Simulation summary

- Mo3NbC2N2 (Pm), (010)-plane biaxial strain: -0.8%: BLYP atomic volume 10.9 Å3/atom
- FeNbSb half-Heusler, +4.5% axial strain in the [001] direction: PET-OMat-S (machine-learned potential) atomic volume 18.2 Å3/atom
- WIn6O12 (R-3): CHGNet 0.3.0 (machine-learned potential) atomic volume 12.8 Å3/atom; vs observed: volume = 12.19 Å³/atom (diffraction)
- Li3Mn2La (P6/mmm): DFT-PBEsol atomic volume 18.8 Å3/atom
- Mn3O2F4 (P4_2/mnm): PBE+U atomic volume 12.4 Å3/atom
- InGa5As6 (P3m1): DFT-r2SCAN atomic volume 23.7 Å3/atom
- Mo2WSi6 (C222), -3% axial strain in the [010] direction: PET-OMAD-S (machine-learned potential) atomic volume 13.0 Å3/atom
- ZnSnO2 (R-3m): DFT-r2SCAN atomic volume 12.5 Å3/atom